First-principles data

Task: estimate the LDA result for Cd5HgS6 (P3m1) (+2.25% shear strain between [0001] and [11-20]).
Answer: electron effective mass 0.07 m_e

Task: estimate the PBE result for monoclinic ordered Hf₀.₅Zr₀.₅O₂ (P2₁) (+1.6% biaxial strain in the (100) plane).
Answer: longest center-to-vertex distance in the Hf coordination polyhedron 2.322 Å and ε⊥ (normal to the (100) plane) -1.155 %

Q: What does r2SCAN give for orthorhombic H1 Li1 S1 (Ama2) (+6.75% shear strain between [001] and [010])?
A: The strain energy per atom is 5.345 meV per atom and the shear stress is 1.618 GPa.

Task: estimate the WC result for AlB2-type YB₂.
Answer: volume 11.8 A^3/atom
When it is measured, the volume is 12.12 Å³/atom (diffraction).

Task: estimate the Stillinger-Weber (force field) result for HgZnS2 (P3m1) (-3.6% biaxial strain in the (0001) plane).
Answer: volume 21.5 A^3/atom

Q: What does r2SCAN give for monoclinic Ge7 Ni6 Pd2 Si1 (Pm) (-0.5% biaxial strain in the (001) plane)?
A: The density of states N(E) averaged over approximately EF ± 0.4 eV is 0.297 states/eV per atom, the strain energy per atom is 0.647 meV per atom and the mean in-plane stress (negative in compression) is -1.218 GPa.

Q: What does PBE+U give for SrCo2Re2O7 (R32)?
A: The volume is 19.8 A^3/atom.

Q: What does vdW-DF-cx give for rock-salt MgSe (Fm-3m)?
A: The volume is 21.0 A^3/atom.

Task: estimate the GFN1-xTB (tight binding) result for orthorhombic Al1 B3 N4 (Pmm2) (remark: doubtful: it relaxed to a cell whose proportions differ from the given one's by over 8%).
Answer: volume 11.5 A^3/atom

Task: estimate the revPBE result for V2TaWC4 (C2/m).
Answer: density of states N(E) averaged over approximately EF ± 0.2 eV 0.438 states/eV per atom

Q: What does PBE give for CdI2-type FeCl₂ (started as octahedral (1T))?
A: The density of states N(E) averaged over approximately EF ± 0.2 eV is 0.854 states/eV per atom, the mean magnitude of the group velocity on the Fermi surface is 1.374 10⁵ m/s, the spin polarisation of the electronic states near the Fermi level is -100 % and the largest single-site spin moment (m_max) is 3.409 μ_B.
Measurements on FeCl2 (R-3m) find an ordered moment of 4.5 μB (for Fe).

Q: What does PBEsol give for orthorhombic Co3 Mn2 Ni3 (Pmm2)?
A: The density of states N(E) averaged over approximately EF ± 0.2 eV is 1.431 states/eV per atom, the spin polarisation of the electronic states near the Fermi level is 47.03 % and the largest single-site spin moment (m_max) is 2.431 μ_B.